Calculated properties

Task: estimate the r2SCAN result for orthorhombic Zn2HgSTe2 (Imm2) (remark: without LO-TO splitting).
Answer: ω_max(Γ) 246 cm^-1

Task: estimate the HSE06 result for CsCl-type RhIn ((110) plane strained biaxially by +1.6%, remaining dimensions unchanged) (remark: without LO-TO splitting).
Answer: ω_max(Γ) 167 cm^-1

Task: estimate the PET-MAD-S 1.6 (machine-learned potential) result for In2Al3PAs4 (I-4m2) (remark: without LO-TO splitting).
Answer: ω_max(Γ) 421 cm^-1

Task: estimate the SevenNet-0 (machine-learned potential) result for BaCuZnAl (R3m) (remark: without LO-TO splitting).
Answer: ω_max(Γ) 256 cm^-1

Q: What does PBEsol give for tetragonal TiGeTe (P4/nmm) (remark: without LO-TO splitting)?
A: The ω_max(Γ) is 279 cm^-1.

Q: What does PBEsol give for tetragonal Ca2IrH5 (I4mm) (remark: without LO-TO splitting)?
A: The ω_max(Γ) is 1976 cm^-1.

Task: estimate the r2SCAN result for KVCl6 (R-3) (remark: without LO-TO splitting).
Answer: ω_max(Γ) 349 cm^-1

Q: What does HSE06 give for rhombohedral Rb3YCl6 (R-3) (lattice fixed to that of Rb3LaCl6) (remark: without LO-TO splitting)?
A: The ω_max(Γ) is 248 cm^-1.

Task: estimate the HSE06 result for triclinic KB3S5 (P1) (under uniaxial strain of +2.4% in the [010] direction) (remark: without LO-TO splitting).
Answer: ω_max(Γ) 983 cm^-1

Task: estimate the HSE06 result for TiRh2 (Cmmm) (+0.5% biaxial strain in the (001) plane) (remark: without LO-TO splitting).
Answer: ω_max(Γ) 286 cm^-1

Q: What does PET-OMat-S (machine-learned potential) give for tetragonal AgCuIn2Te4 (I-42m) (remark: without LO-TO splitting)?
A: The ω_max(Γ) is 164 cm^-1.

Task: estimate the r2SCAN result for Sc2InN3 (Immm) (+1.6% biaxial strain in the (010) plane) (remark: without LO-TO splitting).
Answer: ω_max(Γ) 548 cm^-1

Q: What does PET-MAD-S 1.6 (machine-learned potential) give for orthorhombic InGaAlSb3 (Cmc2_1) (remark: without LO-TO splitting)?
A: The ω_max(Γ) is 312 cm^-1.

Task: estimate the r2SCAN result for tetragonal B2PAs (P-4m2) (biaxially strained by +0.75% in the (100) plane) (remark: without LO-TO splitting).
Answer: ω_max(Γ) 756 cm^-1

Task: estimate the rigid-ion Morse (force field) result for orthorhombic Ba3Ca4O7 (Immm) (remark: without LO-TO splitting).
Answer: ω_max(Γ) 548 cm^-1

Task: estimate the PBEsol result for MoC (Cmcm) (at 4 GPa) (remark: without LO-TO splitting).
Answer: ω_max(Γ) 572 cm^-1

Q: What does r2SCAN give for In3Sb2 (P-3m1) (remark: without LO-TO splitting)?
A: The ω_max(Γ) is 131 cm^-1.

Q: What does PBEsol give for Hf3TaC4 (P4/mmm) (remark: without LO-TO splitting)?
A: The ω_max(Γ) is 664 cm^-1.

Q: What does HSE06 give for cubic RuAu3 (Pm-3m) (lattice fixed to that of RuPt3) (remark: without LO-TO splitting)?
A: The ω_max(Γ) is 227 cm^-1.

Task: estimate the EAM (force field) result for cubic Ti6PdPt (Pm-3) (biaxially strained by +2.25% in the (110) plane) (remark: without LO-TO splitting).
Answer: ω_max(Γ) 411 cm^-1

Task: estimate the r2SCAN result for Al2BP3 (I-4m2) (+6.75% shear strain between [001] and [110]) (remark: without LO-TO splitting).
Answer: ω_max(Γ) 658 cm^-1

Q: What does optB88-vdW give for fct FePt (under uniaxial strain of +3% in the [100] direction) (remark: without LO-TO splitting)?
A: The ω_max(Γ) is 221 cm^-1.

Q: What does MACE-MPA-0 (machine-learned potential) give for trigonal Ti6In2O (P-3m1) (remark: without LO-TO splitting)?
A: The ω_max(Γ) is 442 cm^-1.

Task: estimate the PET-OMAD-S (machine-learned potential) result for orthorhombic In3PAsSb (C222_1) (remark: without LO-TO splitting).
Answer: ω_max(Γ) 309 cm^-1

Q: What does PBEsol give for tetragonal Sr2PtH4 (I4/mmm) (remark: without LO-TO splitting)?
A: The ω_max(Γ) is 1990 cm^-1.

Q: What does PBEsol give for trigonal WHfVO6 (P312) (remark: not the ground state; without LO-TO splitting)?
A: The ω_max(Γ) is 715 cm^-1.

Q: What does SevenNet-l3i5+D3(BJ) (machine-learned potential) give for 2H-WSe2 (shear strain of +2.25% between the [1-100] and [11-20] directions) (remark: without LO-TO splitting)?
A: The ω_max(Γ) is 311 cm^-1.
Experimentally, unstrained WSe2 (P63/mmc) has a highest zone-centre phonon of 310 cm⁻¹ (resonant Raman scattering).

Task: estimate the MACE-MPA-0 (machine-learned potential) result for monoclinic Cu2CdSnSTe3 (Cm) (at 0.5 GPa) (remark: without LO-TO splitting).
Answer: ω_max(Γ) 270 cm^-1

Task: estimate the PET-OMAD-S+D3(BJ) (machine-learned potential) result for Sb2S2Te (R-3m) (remark: without LO-TO splitting).
Answer: ω_max(Γ) 267 cm^-1

Task: estimate the rVV10 result for orthorhombic AtF3 (Cmcm) (remark: without LO-TO splitting).
Answer: ω_max(Γ) 495 cm^-1

Q: What does MACE-MPA-0 (machine-learned potential) give for rhombohedral MgLu2HfO6 (R3) (remark: without LO-TO splitting)?
A: The ω_max(Γ) is 643 cm^-1.

Task: estimate the PET-OMAD-S (machine-learned potential) result for TiNb2WN4 (P3m1) (remark: without LO-TO splitting).
Answer: ω_max(Γ) 617 cm^-1